[HSE06] Ba4Y3LuO10 (Cm), -3% biaxial strain in the (010) plane: theoretical direct gap E_g,dir = 3.966 eV
[HSEsol] Al6P3SbAs2 (Cm), on the lattice of Ga6P3SbAs2: theoretical direct gap E_g,dir = 1.721 eV
[SCAN] BaAg2SiSe4 (I-42m), +0.5% biaxial strain in the (001) plane: theoretical direct gap E_g,dir = 1.447 eV
[mBJ] GaAlB2N4 (Amm2): theoretical direct gap E_g,dir = 4.447 eV
[revPBE0] RbAlSi (P6_3/mmc): theoretical direct gap E_g,dir = 1.811 eV
[LDA] InGa2AlAs4 (Pmm2), +2.4% biaxial strain in the (100) plane (remark: doubtful: the gap is so narrow that the bands may be crossed or inverted): theoretical direct gap E_g,dir = 0.048 eV
[r2SCAN+D3(BJ)-ATM] FrCs3Br4 (Cmmm), -2.25% biaxial strain in the (010) plane, other dimensions held: theoretical direct gap E_g,dir = 4.884 eV
[HSE06] SrAl2O4 (C2), -0.75% biaxial strain in the (010) plane: theoretical direct gap E_g,dir = 6.088 eV [measured: unstrained SrAl2O4 (P21): optical gap 6.5 eV (onset of fundamental absorption in VUV spectra)]
[HSE06] CaSeO4 (I-4): theoretical direct gap E_g,dir = 6.244 eV
[HSE06] ordered ZnSe0.8Te0.2 (I-4m2), +2% biaxial strain in the (100) plane: theoretical direct gap E_g,dir = 1.717 eV, strain-induced change in total energy = 6.720 meV per atom, mean biaxial stress (tension positive) = 2.180 GPa
[r2SCAN] chalcopyrite AgAlSe2, +2% uniaxial strain along [001]: theoretical direct gap E_g,dir = 1.767 eV [measured: unstrained AgAlSe2 (I-42d): band gap 2.55 eV]
[r2SCAN] Ca2InSbO6 (C2/m), -1.6% biaxial strain in the (100) plane: theoretical direct gap E_g,dir = 3.281 eV [measured: unstrained Ca2InSbO6 (P21/c): band gap 4.5 eV (powder, diffuse reflectance)]
[M05] Sr2CaTe3 (P-3m1): theoretical direct gap E_g,dir = 4.168 eV
[ωB97X] CaGaPO (P3m1): theoretical direct gap E_g,dir = 7.665 eV
[r2SCAN] GaAl3N4 (P-4m2), -1% biaxial strain in the (100) plane: theoretical direct gap E_g,dir = 3.861 eV [measured: Al0.75Ga0.25N (alloy, wurtzite, P63mc): band gap 5.25 eV (film, 300 K, deep-UV photoluminescence)]
[LDA (VWN)] CsLi2P (R-3m): theoretical direct gap E_g,dir = 0.470 eV